Simulation summary

| Crystal | Space group | System | Method | Volume per atom [Å^3/atom] | experiment |
|---|---|---|---|---|---|
| Be₂N₃P | Cmc2₁ | +1.5% uniaxial strain along [001] | rMS-RPBEl | 8.1 | - |
| HgO₆Ra₂Se | Fm3̄m | - | r2SCAN | 14.8 | - |
| MnP-type platinum silicide | - | - | r2SCAN+SOC | 15.0 | volume 14.95 Å³/atom (diffraction) |
| lanthanum trialuminide | Pmmn | - | LDA | 21.1 | - |
| BaZnO2 | P3121 | - | BEEF-vdW | 17.6 | volume 17.00 Å³/atom (diffraction) |
| Hf₃S₂Se₂Te₂ | C2/m | - | rev-vdW-DF2 | 26.7 | - |
| lithium zinc bromide | I4̄ | - | r2SCANh | 26.9 | Li2ZnBr4 (Pnma): volume 24.79 Å³/atom (diffraction) |
| Br₄Fr₅H | I4/m | - | r2SCAN | 49.1 | - |
| Ge₂Pd₂Y | I4/mmm | - | WC | 17.9 | - |
| WMo3Se4Te4 | P3m1 | - | r2SCAN+D3(BJ) | 22.8 | - |
| Ba₂O₆TiZr | Fm3̄m | - | r2SCAN | 13.7 | - |
| B8 magnesium telluride | - | -1.5% biaxial strain in the (11-20) plane | PBEsol | 25.3 | unstrained MgTe (P63mc): volume 33.00 Å³/atom (diffraction) |
| Al₂SiTi | I4/mmm | - | TM | 14.6 | - |
| InPdSn | F4̄3m | - | r2SCAN+D3(BJ)-ATM | 21.8 | - |
| COZr₂ | R3̄m | at 6 GPa | MS0 | 12.3 | - |
| CGe₅Si₂ | P3m1 | +0.75% uniaxial strain along [11-20] | SevenNet-0 (machine-learned potential) | 19.5 | - |
| Hg₃MgS₂Te₂ | R3m | +2% biaxial strain in the (0001) plane | PBEsol | 30.1 | - |
| Al₇Cu | Fmmm | - | PET-OMat-S (machine-learned potential) | 15.8 | - |
| AgLu₂Pt | P4/mmm | - | r2SCAN | 20.9 | - |
| cubic BaPbO3 | Pm-3m | - | PBEsol | 15.7 | BaPbO3 (C2/m): volume 15.47 Å³/atom (diffraction) |
| fluorite-type PtSn₂ | - | - | r2SCAN | 22.7 | volume 22.19 Å³/atom (diffraction) |
| PdAuCuIn | Pmmm | - | r2SCAN | 16.0 | - |
| O₁₂Pb₃Sn₅ | P1 | - | PBEsol | 14.6 | - |
| Ba₅SSeTe₃ | Cm | - | r2SCAN+D3(BJ)-ATM | 39.6 | - |
| AlGa₃Rh₄Y₂ | Amm2 | - | r2SCAN+rVV10 | 17.5 | - |
| Ge₂La₂ScZr | Immm | - | r2SCAN | 25.8 | - |
| zinc hexafluorozirconate | R3̄ | -1.6% uniaxial strain along [0001] | r2SCAN | 16.2 | - |
| A15 Cr₃Ir | - | - | SevenNet-0 (machine-learned potential) | 12.6 | volume 12.85 Å³/atom (diffraction) |
| AlNbTiW | P4mm | at 5 GPa | HISS+SOC | 15.9 | - |
| BiIn₂Ni₃ | P6/mmm | - | SevenNet-0 (machine-learned potential) | 18.1 | - |
| Al₃Nb₂Ni | R3̄m | - | HSE06 | 14.7 | - |
| zirconium diselenide | R3̄m | +0.75% biaxial strain in the (0001) plane | LDA | 25.0 | - |